Al$_3$Co$_2$W$_3$ in P$\bar{6}$2m, biaxial ε$_∥$ = -1.2%, (11$\bar{2}$0) plane by r2SCAN+SOC -> theoretical VBM–CBM gap 0.00 eV
Cs2MnCl4 in I4/mmm by LDA (remark: not the ground state) -> harmonic mean of the directional hole effective masses 0.628 m_0, largest atomic spin magnetic moment 4.320 Bohr magnetons; vs observed: ordered moment = 4.9 μB (α (low-temperature, K2NiF4 type), for Mn, 4.2 K, neutron diffraction)
CuFeO$_3$ in R$\bar{3}$ by PBEsol -> volume 9.2 Å3/atom
Ta3Nb4Co6 in R-3m by r2SCAN -> volume 14.1 Å3/atom
CoGeTi in P6$_3$mc by PBEsol -> volume 13.5 Å3/atom
Pb2HfNbO6 in P4/mmm, #123 by r2SCAN -> volume 13.7 Å3/atom
Co$_7$Pt in P$\bar{6}$m2 by r2SCAN -> net magnetization 1.62 μB per atom
Ni$_6$SbSi in P4/mmm by PBEsol -> unit-cell parameter a 3.587 Å, c 7.099 Å, ρ 9.129 g/cc, mean nearest-neighbour (NN) spacing 2.460 Å
Ni$_3$PtV$_6$ in Amm2, under 4 GPa pressure by PBEsol -> volume 12.1 Å3/atom
AgRuW$_2$ in P4/mmm by PBEsol -> volume 15.0 Å3/atom
CrF$_6$Pb in R$\bar{3}$m by BEEF-vdW -> net magnetization 0.25 μB per atom
MgReS$_4$ in Cmmm by PET-OMat-S (machine-learned potential) -> volume 20.6 Å3/atom
AlHfMg$_2$ in P4/mmm by LDA -> DOS within ~0.2 eV of E$_F$ 0.438 states/eV per atom, Fermi velocity averaged over the Fermi surface 5.260 10⁵ m/s
NbW3Se7Te in P3m1, -1.5% uniaxial strain along [1-100] by HSE12 -> theoretical VBM–CBM gap 0.00 eV
AgPd$_4$ in R$\bar{3}$m, [11$\bar{2}$0] axis strained uniaxially by +2% by EAM (force field) -> elastic strain energy 2.096 meV/atom, applied uniaxial stress (σ > 0 for tension) 2.079 GPa
Ag$_2$Si$_2$U in P4/nmm by r2SCAN -> ΔE$_f$ -0.05 eV atom⁻¹
AlInSe$_2$ in P4/mmm by PBEsol (remark: without LO-TO splitting) -> ω$_{max}$(Γ) 165 cm-1
Bi$_2$O$_{10}$Te$_3$ in C2/c, biaxial ε$_∥$ = -1.5%, (001) plane by r2SCAN -> volume 15.9 Å3/atom
Ag$_2$Fe in Pnma by PBEsol -> DOS within ~0.4 eV of E$_F$ 0.587 states/eV per atom, spin polarization near E$_F$ -47.49 %, largest atomic spin magnetic moment 2.659 Bohr magnetons
C$_5$Si$_3$W$_2$ in Imm2, [010] axis strained uniaxially by +3% by r2SCAN (remark: doubtful: the cells may differ in a second way, such as a distortion that only some of them made, so their differences needn't come from the stated change) -> unit-cell parameter a 3.045 Å, c 4.693 Å, ρ 7.458 g/cc, mean nearest-neighbour (NN) spacing 1.902 Å, shortest center-to-vertex distance in the C coordination polyhedron 1.880 Å, maximum first-shell bond length around carbon 2.117 Å
MoNbTe$_4$ in Amm2 by r2SCAN -> DOS within ~0.2 eV of E$_F$ 0.539 states/eV per atom
AlGaMn$_2$N in P4/mmm by PBEsol -> spin polarization near E$_F$ -13.85 %, VRH shear modulus G 52.35 GPa, Hill-averaged Young's modulus 137.2 GPa, single-crystal elastic constant C11 199.1 GPa, single-crystal elastic constant C12 55.69 GPa, single-crystal elastic constant C13 80.82 GPa
MoO$_8$Ta$_2$ in Cmm2, under 10 GPa pressure by r2SCAN -> maximum first-shell bond length around molybdenum 1.881 Å, ΔV/V -4.242 %
C$_{10}$H$_6$N$_2$O$_2$ in P$\bar{1}$ by rVV10 (remark: doubtful: the cell isn't fully relaxed) -> volume 10.5 Å3/atom; vs observed: volume = 11.17 Å³/atom (293 K, diffraction)